Calculated properties

crystal & space group & case & functional & remark & result & observed \\
\hline
Pb$_{6}$HgZnS$_{8}$ & P2/m & - & SevenNet-l3i5 (machine-learned potential) & - & volume per atom 27.4 Å³/atom & - \\
NbNiCo$_{2}$ & P4/mmm & - & LDA & doubtful: it includes the strain energy of another functional's geometry & formation energy from the elements -0.26 eV atom⁻¹ & - \\
Co$_{2}$NiSn$_{2}$S$_{2}$ & C2/m & uniaxial [001] strain of +1% & PBEsol & - & volume per atom 15.3 Å³/atom & - \\
wurtzite-stannite copper cadmium germanium sulfide & Pmn2$_{1}$ & - & r2SCAN & - & lattice parameter along the a axis 7.702 Å; unit cell dimension b 6.538 Å; lattice constant c 6.294 Å; ρ 4.614 g/cc; average nearest-neighbour interatomic distance 2.295 Å & a = 7.692, b = 6.555, c = 6.299 Å (diffraction, on the paper's own axes), density 4.6 g/cm³ (orthorhombic, calculated from X-ray cell) \\
ordered W$_{0.5}$Mo$_{0.5}$Se$_{2}$ & - & two-dimensional structure, biaxial in-plane strain ε = +1% & PBEsol & - & strain energy 2.484 meV per atom; average in-plane stress (tensile positive) 1.420 N/m & - \\
ZrNbFe4 & F-43m & - & SevenNet-0 (machine-learned potential) & - & formation energy from the elements -0.25 eV atom⁻¹ & - \\
SnWO$_{5}$ & Cm & +1.5% (001) biaxial strain, out-of-plane dimension fixed & r2SCAN & - & average nearest-neighbour interatomic distance 1.908 Å; shortest center-to-vertex distance in the Sn coordination polyhedron 1.919 Å; maximum distance from Sn to its first-shell neighbors 2.150 Å & - \\
perovskite potassium nickel trifluoride & - & -0.75% (001) biaxial strain & r2SCAN & not the ground state & softest optical mode frequency at q = 0 (negative if unstable) 130.1 cm-1 & - \\